First-principles data

| Formula | Space group | Case | Theory | Remark | Result | observed |
|---|---|---|---|---|---|---|
| Cd4MgHgBe2Te8 | Imm2 | +3.6% shear strain between [001] and [010] | DFT-HSE06 | - | theoretical smallest direct gap 1.671 eV; m$_{h}$* (harmonic average over directions) 0.298 m_0; strain energy 3.153 meV per atom; σ$_{shear}$ 0.888 GPa | - |
| C4H12I4N2 | P-1 | at 3 GPa | evGW@r2SCAN | - | theoretical smallest direct gap 4.078 eV | - |
| NaLaSi$_{2}$O$_{6}$ | P4/mmm | - | HSEsol | - | theoretical smallest direct gap 5.744 eV | - |
| BaSr$_{2}$Ti$_{3}$O$_{9}$ | P$\bar{3}$m1 | +0.8% biaxial strain in the (0001) plane | DFT-PBEsol | - | theoretical smallest direct gap 1.985 eV | - |
| yttria | Pbca | - | GW (G0W0 from PBE) | - | theoretical smallest direct gap 5.781 eV | Y2O3 (cubic, Ia-3): band gap 5.6 eV |
| half-Heusler TiPtGe | F$\bar{4}$3m | +2.4% biaxial strain in the (110) plane | B3PW91 | - | theoretical smallest direct gap 2.718 eV | - |
| orthorhombic antimony triselenide | Pnma | - | HSE06+D3 | - | theoretical smallest direct gap 1.469 eV; m$_{h}$* (harmonic average over directions) 0.660 m_0 | smallest direct gap 1.17 eV (orthorhombic, 298 K) |
| PbSn$_{2}$Mg$_{2}$Te$_{5}$ | I4mm | +3% uniaxial strain along [110], other dimensions held | DFT (LDA) | - | theoretical smallest direct gap 0.581 eV | - |
| silica | P2$_{1}$/c | - | DFT-HSE06 | - | theoretical smallest direct gap 7.445 eV; m$_{h}$* (harmonic average over directions) 3.236 m_0 | SiO2 (P42/mnm): optical gap 8.75 eV (single crystal, 290 K, optical absorption threshold) |
| Al$_{7}$AsSb$_{6}$ | I$\bar{4}$m2 | - | DFT-HSE06 | - | theoretical smallest direct gap 1.562 eV; m$_{h}$* (harmonic average over directions) 0.205 m_0 | - |
| C$_{6}$H$_{4}$Br$_{2}$S | P2$_{1}$/c | at 0.5 GPa | r2SCAN+D4 | - | theoretical smallest direct gap 2.884 eV | - |
| Hf$_{2}$MoWO$_{10}$ | Pm | - | r2SCAN+rVV10 | - | theoretical smallest direct gap 1.452 eV | - |
| Ca2CdSeO6 | Fm-3m | - | r2SCANh | - | theoretical smallest direct gap 2.379 eV | - |
| CsKTeSe | P3m1 | +2.4% uniaxial strain along [11-20], other dimensions held | DFT-HSE06 | - | theoretical smallest direct gap 1.812 eV; m$_{h}$* (harmonic average over directions) 1.829 m_0; strain energy 1.698 meV per atom; longitudinal stress in uniaxial tension (+) or compression (−) 0.519 GPa | - |
| C$_{5}$FeO$_{5}$ | C2/c | at 1.5 GPa | DD-r2SCANH | - | theoretical smallest direct gap 6.533 eV | - |
| Sc2P2Se3Te3 | Pm | at 4 GPa | HSEsol | - | theoretical smallest direct gap 0.408 eV | - |
| Li3TaO4 | Pmn21 | at 5 GPa | DFT-HSE06 | - | theoretical smallest direct gap 5.686 eV | Li3TaO4 (alloy, Fm-3m) at ambient pressure: smallest direct gap 4.95 eV (diffuse reflectance) |
| lead metastannate | C2/m | -0.75% biaxial strain in the (001) plane | DFT-HSE06 | - | theoretical smallest direct gap 3.082 eV | unstrained PbSnO3 (Fd-3m): band gap 2.8 eV (powder, UV-vis diffuse reflectance) |
| HfSnW$_{2}$O$_{10}$ | Cm | - | GW (G0W0 from r2SCAN) | - | theoretical smallest direct gap 1.761 eV | - |
| InAl$_{5}$As$_{3}$P$_{3}$ | P3m1 | -2.25% uniaxial strain along [11-20] | B3LYP | - | theoretical smallest direct gap 2.312 eV | - |
| Ba$_{2}$AuO$_{2}$F | R$\bar{3}$m | - | r2SCAN+rVV10 | doubtful: it relaxed to a cell whose proportions differ from the given one's by over 8% | theoretical smallest direct gap 2.396 eV | - |
| AgNCO | Cmcm | - | DFT-HSE06 | - | theoretical smallest direct gap 3.470 eV | - |
| Sr$_{2}$LaTaO$_{6}$ | C2/m | -3% biaxial strain in the (001) plane | DFT-HSE06 | - | theoretical smallest direct gap 5.322 eV; strain energy 16.27 meV per atom; mean in-plane stress (negative in compression) -5.655 GPa | - |
| alpha-Al$_{4}$SiC$_{4}$ | - | at 1.5 GPa | DFT-HSE06 | - | theoretical smallest direct gap 2.713 eV; m$_{h}$* (harmonic average over directions) 1.022 m_0 | Al4SiC4 (hexagonal wurtzite-type Al4SiC4, P63mc) at ambient pressure: smallest direct gap 3.2 eV (phase modulated spectroscopic ellipsometry) |
| KNbO3 | P4mm | +3.6% shear strain between [110] and [001] | GW (G0W0 from r2SCAN) | - | theoretical smallest direct gap 4.539 eV | - |
| C$_{14}$H$_{8}$Se$_{2}$ | P2$_{1}$/c | +2% biaxial strain in the (100) plane | GW (G0W0 from r2SCAN) | - | theoretical smallest direct gap 4.263 eV | - |
| C$_{4}$Cl$_{4}$S$_{3}$ | P$\bar{1}$ | - | r2SCAN+rVV10 | - | theoretical smallest direct gap 2.036 eV | - |
| C$_{3}$HClTe$_{3}$ | P2$_{1}$/c | at 4 GPa | HSE06+D3(BJ) | - | theoretical smallest direct gap 1.357 eV | - |
| Ge$_{3}$SnSe$_{2}$Te$_{2}$ | P4mm | +1.6% uniaxial strain along [110] | DFT-HSE06 | - | theoretical smallest direct gap 0.671 eV; strain energy 3.456 meV per atom; longitudinal stress in uniaxial tension (+) or compression (−) 2.084 GPa | - |
| NaCuSe | Cmme | +2% biaxial strain in the (001) plane | DD-r2SCANH | - | theoretical smallest direct gap 3.907 eV; median optical transition energy E$_{med}$ 6.558 eV | - |
| C28H18N2O2 | P21/c | at 4.5 GPa | rev-vdW-DF2 | doubtful: the gap is so narrow that the bands may be crossed or inverted | theoretical smallest direct gap 0.059 eV | C28H18N2O2 (P21/c): optical gap 1.7 eV (film, UV-vis absorption edge) |
| carbon diselenide | P4$_{2}$/mnm | - | HSE06+D3 | - | theoretical smallest direct gap 3.233 eV; single-crystal elastic constant C11 2.76 GPa; single-crystal elastic constant C12 2.83 GPa; single-crystal elastic constant C13 2.49 GPa; single-crystal elastic constant C33 4.02 GPa; single-crystal elastic constant C44 0.96 GPa | - |